## AgMn2GeTe4 (I-42m, #121)
r2SCAN+rVV10 results
worst-axis resistivity scaling figure of merit ρ0 × λ: 823 ×10⁻¹⁶ Ω m²
current spin polarization: 46 %

## Ba3Se2S (P-3m1, #164)
r2SCAN+rVV10 results
calculated band gap: 2.33 eV

## C19H14F3N3 (P-1, #2)
r2SCAN+rVV10 shifted to the HSE06 gap results
long-wavelength refractive index: 1.89
electronic dielectric constant: 3.59
index of refraction at 589 nm: 2.02
long-wavelength Δn: 0.670
Δn(589 nm): 0.884
photon energy at which the direct absorption coefficient reaches 1 μm⁻¹: 2.89 eV

## CeCu4Al (Cmmm)
r2SCAN meta-GGA results
5d orbital population per Ce atom (occupied states): 2.6
barycentre of the filled part of the Ce 5d band referenced to the Fermi energy: -2.41 eV
4f orbital population per Ce atom (occupied states): 1.1
barycentre of the filled part of the Ce 4f band referenced to the Fermi energy: -0.41 eV
3d orbital population per Cu atom (occupied states): 9.7
barycentre of the filled part of the Cu 3d band referenced to the Fermi energy: -3.21 eV

## CPO2NF2 (I-4, #82)
r2SCAN+rVV10 results
formation energy relative to the convex hull: 102 meV per atom
cohesive energy Ec: 5.05 eV per atom
volumetric mass density: 2.18 g cm⁻³

## C15H18O3S (P21, #4)
r2SCAN+rVV10 results
formation energy relative to the convex hull: 183 meV per atom
cohesive energy Ec: 4.76 eV per atom
volumetric mass density: 1.42 g cm⁻³

## Sc4C7 (P21/c, #14)
r2SCAN meta-GGA results
L* (CIELAB colour): 71
CIE a*: -1
CIELAB b*: 5
CIELAB chroma C*: 5

## Sr2(Se2O5)(SeO3) (P-1, #2)
r2SCAN meta-GGA results
electron effective mass along an axis tilted 7 degrees from [101]: 1.1 mₑ
electron effective mass along an axis tilted 22 degrees from [10−1]: 8.2 mₑ
effective mass of electrons at an angle of 9° to the crystallographic b axis: 21 mₑ

## CsCl-type RbH
HSE06 hybrid DFT results
calculated minimum direct band gap: 4.30 eV
calculated band-gap energy (incl. SOC): 3.32 eV
experiment: RbH (Fm-3m): optical gap 4.91 eV (at an unstated temperature, by optical transmission)

## MnS2 (P21/m, #11)
r2SCAN+rVV10 results
EFG tensor eigenvalue Vzz for Mn: -0.55 ×10²¹ V/m²
manganese electric field gradient (EFG) asymmetry parameter: 0.89
abs(CQ) for Mn: 4.38 MHz
highest zero-field quadrupole resonance frequency of the Mn nuclei: 1.18 MHz

## Tl5AcS4 (C2/m)
r2SCAN+rVV10 shifted to the HSE06 gap results
refractive index at 589 nm in a direction 12° from the a axis: 3.57
refractive index along the b axis at 589 nm: 3.70
index of refraction at 589 nm for light polarized 37° from the c-axis: 3.94

## K3ScOs2O9 (P-3m1)
r2SCAN meta-GGA results
average QTAIM atomic volume of K: 15.3 Å^3
average QTAIM atomic volume of Sc: 8.3 Å^3
average QTAIM atomic volume of Os: 9.9 Å^3
average QTAIM atomic volume of O: 12.2 Å^3

## Dy2MgSi2 (P4/mbm)
r2SCAN meta-GGA results
mean atomic volume: 21.6 A^3/atom
experiment: volume 21.36 Å³/atom (diffraction)

## LuRhGe (Pnma, #62)
r2SCAN meta-GGA results
absorptive part ε2 of the interband dielectric function averaged from 800 to 2500 nm: 29

## Ca2CoWO6 (C2/m, #12)
r2SCAN+U shifted to the HSE06 gap results
photon energy at which the direct absorption coefficient reaches 1 μm⁻¹: 3.58 eV
calculated excess of the optical onset over the energy gap: 0.41 eV
photon energy at which the direct absorption coefficient reaches 10 μm⁻¹: 3.99 eV
direct absorption coefficient at 589 nm: 0.00 per μm
theoretical maximum power conversion efficiency of a 0.5 μm thick solar cell from direct absorption: 1.0 %

## Y2Ni3Cu (P63/mmc)
r2SCAN meta-GGA results
shortest Ni–Cu bond length: 2.51 Å
shortest Y–Ni bond length: 2.93 Å